Calculated properties

MnRh [#221]
functional: r2SCAN
volume: 13.9 Å³/atom
measured: volume = 14.10 Å³/atom (diffraction)

Zn3Ni3(AsO4)4 [#14]
functional: r2SCAN+U
volume: 12.0 Å³/atom

RbAu3Cd5 [Cmcm]
functional: r2SCAN
volume: 25.2 Å³/atom

LiSr3Tl [#63]
functional: r2SCAN
volume: 38.7 Å³/atom

Zr2S3 [#12]
functional: r2SCAN
volume: 20.5 Å³/atom

TiVW2 [#71]
functional: r2SCAN
volume: 15.4 Å³/atom

Y3Si2 [#127]
functional: optB86b-vdW
volume: 23.4 Å³/atom

Sr2NiIrO6 [#87]
functional: r2SCAN
volume: 12.1 Å³/atom

Pd8Sn2Ge [#123]
functional: r2SCAN
volume: 16.1 Å³/atom

Cu5V2O10 [P-1]
functional: r2SCAN+U
volume: 11.6 Å³/atom
measured: Cu5V2O10 (P21/c): volume = 11.50 Å³/atom (diffraction)

Hf8GeSi7 [#2]
functional: r2SCAN
volume: 17.1 Å³/atom

tavorite vanadium fluorophosphate
functional: r2SCAN+U
volume: 11.6 Å³/atom

TiNb2C2 [#166]
functional: r2SCAN
volume: 12.5 Å³/atom

AgAlBr4 [P-42c]
functional: r2SCAN
volume: 34.1 Å³/atom

SrCa2O3 [#164]
functional: r2SCAN
volume: 14.9 Å³/atom

ScBC [#63]
functional: r2SCAN
volume: 10.8 Å³/atom

Ru7B3 [#186]
functional: r2SCAN
volume: 11.3 Å³/atom
measured: volume = 11.37 Å³/atom (diffraction)

RbAlO2 [Fd-3m]
functional: r2SCAN
volume: 16.2 Å³/atom
measured: volume = 15.47 Å³/atom (diffraction)

LiTiPt2 [#139]
functional: r2SCAN
volume: 14.2 Å³/atom

Ag4TeSe5 [#87]
functional: r2SCAN
volume: 21.9 Å³/atom

Be2SnGeSb4 [#82]
functional: r2SCANh
volume: 26.6 Å³/atom

Sr2LuPt7P3 [#119]
functional: r2SCAN
volume: 18.0 Å³/atom

Bi5Fe2O12 [#1]
functional: r2SCANh
volume: 13.7 Å³/atom

RaSiO3 [#166]
functional: r2SCAN
volume: 12.6 Å³/atom